Calculated properties

PET-MAD-S 1.6 (machine-learned potential) predicts that CdSb2 [P-3m1] has a bulk elastic modulus of 42 GPa.
r2SCAN predicts that InBSb2 [P-4m2] (uniaxial strain ε = -2% along [100]) has an atomic volume of 25.6 Å³ per atom.
HSE06+D3 predicts that Mg2H2O3 [P-3m1] (uniaxial strain ε = -1% along [11-20]) (remark: without LO-TO splitting) has a maximum zone-center phonon frequency (no LO-TO splitting) of 3988 1/cm.
MACE-MPA-0 (machine-learned potential) predicts that the Ir-Ni compound IrNi [Pm-3m] has a formation enthalpy of 0.17 eV/atom.
PBEsol gives MgHg3ZnTe5 [R3m] an atomic volume of 32.9 Å³ per atom.
BEEF-vdW gives chromium diarsenide [P-6m2] a VRH shear modulus G of 44.01 GPa, a modulus of elasticity (Hill average) of 113.7 GPa, an elastic stiffness coefficient c11 of 120.1 GPa, an elastic stiffness coefficient c12 of 67.64 GPa, an elastic stiffness coefficient c13 of 52.34 GPa and an elastic stiffness coefficient c33 of 265.4 GPa.
HSE06 gives the indium nickel bismuth antimonide In4Ni4Bi3Sb [P-43m] a bulk elastic modulus of 84 GPa.
PBEsol predicts that the yttrium scandium aluminum nitride YSc2AlN4 [Pmmm] has a lowest zone-center optical phonon frequency (negative if imaginary) of -156.9 1/cm.
PBEsol predicts that ZnMgSSe [R3m] (at 0.5 gigapascals) (remark: without LO-TO splitting) has a maximum zone-center phonon frequency (no LO-TO splitting) of 384 1/cm.
HSE06 gives Al4PAs2Sb [I-4] a calculated energy gap of 1.70 eV.
RPA@r²SCAN gives MgSc2SiO6 [R-3] a formation enthalpy of -3.34 eV/atom.
HSE06 predicts that In2SnGeTe4 [P2/m] has a lowest zone-center optical phonon frequency (negative if imaginary) of 24.07 1/cm.
PBEsol predicts that Ga2AsBi [I-42d] has a VRH shear modulus G of 29.83 GPa, a modulus of elasticity (Hill average) of 75.38 GPa, an elastic stiffness coefficient c11 of 81.48 GPa, an elastic stiffness coefficient c12 of 38.38 GPa, an elastic stiffness coefficient c13 of 39.75 GPa and an elastic stiffness coefficient c33 of 79.81 GPa.
PBEsol gives AlGa3PAs3 [Pmm2] (remark: doubtful) an average ε∞ of 11.89 and a directionally averaged long-wavelength refractive index of 3.449.
HSE06 gives the magnesium cadmium tin sulfide MgCdSnS3 [Cm] a calculated energy gap of 1.24 eV.
PBEsol gives the barium strontium cadmium fluoride BaSrCdF6 [Imm2] a Debye temperature from elastic wave velocities of 223.7 K.
PBEsol+DMFT gives the Nb-Pt compound NbPt3 [Fmmm] a calculated energy gap of 0.00 eV.
WC predicts that the La-Sc-Al compound LaScAl2 [P4/mmm] has a ρ0λ within the basal plane of 17.14 10⁻¹⁶ Ω m² and a ρλ along the c-axis of 22.58 10⁻¹⁶ Ω m².
HSE06 predicts that GaZn2PN4 [I-4] (under biaxial strain of +3% in the (001) plane, other dimensions fixed) has a lowest zone-center optical phonon frequency (negative if imaginary) of 167.8 1/cm.
r2SCAN predicts that alpha-gallium nitride has a lattice parameter a of 3.189 angstrom, a unit cell dimension c of 5.194 angstrom, a calculated density of 6.080 g/cm³, an average nearest-neighbor distance of 1.949 angstrom, a shortest Ga–neighbor distance in the first coordination shell of 1.949 angstrom and a first-shell Ga bond distance (max.) of 1.956 angstrom. Measurements on GaN (P63mc) find a = 3.189, c = 5.186 Å (wurtzite, quoted experimental value) and a density of 6.1 g/cm³ (298 K).
HSE06 gives the barium lithium gold arsenide Ba2LiAuAs2 [P-6m2] a calculated energy gap of 0.00 eV.
DD-r²SCANH gives the barium platinum oxide Ba3PtO4 [I4/mmm] (under biaxial strain of +1% in the (001) plane, other dimensions fixed) a calculated minimum direct band gap of 3.726 eV.
PBEsol gives the Mg-In-Al compound MgInAl [Imma] a bulk elastic modulus of 47 GPa.
LDA+U predicts that CuAl2AsSe2 [I-4m2] has an elastic stiffness coefficient c13 of 60.63 GPa, an elastic stiffness coefficient c33 of 103.8 GPa, an elastic stiffness coefficient c44 of 43.08 GPa, a ν_VRH of 0.309, a polycrystalline longitudinal sound velocity of 5.137 km/s and a transverse acoustic velocity vT in polycrystalline form of 2.701 km/s.